crystal, space group, system, functional, remark, average volume per atom [Å^3/atom], experiment
rock-salt CaO, Fm-3m, -, PET-MAD-S 1.6+D3(BJ) (machine-learned potential), -, 13.6, "volume = 13.97 Å³/atom (293 K, diffraction)"
Co10NiCu, P3m1, -0.8% biaxial strain in the (0001) plane, GGA-PBE, -, 10.9, -
B1 AlN, -, +1% (111) biaxial strain, GGA-PBEsol, -, 8.4, unstrained AlN (P63mc): volume = 10.43 Å³/atom (diffraction)
Fe1 Ni9 Pt2, P4/mmm, uniaxially strained by -1% along [001], PET-OMat-S (machine-learned potential), -, 11.7, -
Ag1 Ca2 O6 Os1, Fm-3m, -, MACE-MPA-0 (machine-learned potential), -, 14.1, -
hexagonal TaSi2, -, -, PET-OMAD-S (machine-learned potential), -, 14.3, volume = 14.47 Å³/atom (diffraction)
Ge1 Si1 Sn1, Imma, -, GFN1-xTB (tight binding), -, 26.1, -
Ga3PO7, R3m, +3% biaxial strain in the (0001) plane, GFN1-xTB (tight binding), -, 12.3, "unstrained Ga3PO7 (R3m): volume = 11.06 Å³/atom (293 K, diffraction)"
Co1 Ge1 Ni1 Si1, Pm, -1% (001) biaxial strain, DFT-LDA, -, 11.9, -
ordered Si0.5Ge0.5, P6_3/mmc, -, PET-OMat-S (machine-learned potential), doubtful: it relaxed to a cell whose proportions differ from the given one's by over 8%, 18.4, -
Al1 B1 N2, P-4m2, -, GGA-PBEsol, -, 8.1, -
As4 B1 In5 P1 Sb1, Pm, -, GGA-PBE, -, 27.2, -
rhombohedral BaTiO3, -, under 15 GPa, PET-OMAD-S (machine-learned potential), -, 11.6, BaTiO3 (R3m) at ambient pressure: volume = 12.84 Å³/atom (diffraction)
Ag2 Al1 As1 Co2, P3m1, -, optB86b-vdW, -, 14.9, -
ordered Si2.5Ge0.5C2, I-4, -1% (001) biaxial strain, PET-OMAD-S+D3(BJ) (machine-learned potential), -, 11.6, -
Ga1 Si1 V6, Pm-3, -3% (001) biaxial strain, PET-MAD-S 1.6 (machine-learned potential), -, 12.8, -
Te1 Zn1, F-43m, -, r²SCAN, -, 28.6, volume = 28.22 Å³/atom (diffraction)
Cl6 Cs2 Na1 Y1, P4/mmm, under 8 GPa, DFT-LDA, -, 23.8, Cl6 Cs2 Na1 Y1 (Fm-3m) at ambient pressure: volume = 30.97 Å³/atom (diffraction)
zinc-blende ZnSe, -, +3% (111) biaxial strain, Stillinger-Weber (force field), -, 23.6, unstrained ZnSe (F-43m): volume = 22.55 Å³/atom (diffraction)
Se, C2/m, -, PBE+D3, -, 22.5, "Se (P21/c): volume = 29.25 Å³/atom (150 K, diffraction)"
Ge3 Si2 Sn1, P3m1, under 3 GPa, GGA-PBEsol, -, 22.6, -
Nb1 O5 Ta1, P2/m, under 20 GPa, GGA-PBEsol, -, 11.2, -
F1 Ga2 Sb1, P-6m2, -, DFT-LDA, -, 22.8, -
Nb2 Se7 Te1 W2, Cm, -3% (100) biaxial strain, DFT-LDA, -, 20.0, -